First-principles data

Calculations on monoclinic Co1 Mg2 Nb2 O8 in C2/c with r2SCAN+U yield a modulus of rigidity of 68 GPa and a modulus of elasticity of 177 GPa.

As measured, Ti0.75Nb0.25C (alloy, Fm-3m) has a Young's modulus of 497 GPa (nanoindentation). With r2SCAN, we obtain for orthorhombic C4 Nb1 Ti3 in Cmmm a modulus of rigidity of 208 GPa and a modulus of elasticity of 499 GPa.